HSE06@PBE predicts that Al$_{3}$GaN$_{4}$ (Pm) (+1% biaxial strain in the (010) plane) has a calculated direct gap E$_{g}$,dir of 4.707 eV. Experimentally, Al0.75Ga0.25N (alloy, wurtzite, P63mc) has a band gap of 5.25 eV (film, 300 K, deep-UV photoluminescence).

GW (G₀W₀@PBE) predicts that LiYOSe (P3m1) (on the lattice of YLiOTe) has a calculated direct gap E$_{g}$,dir of 2.288 eV.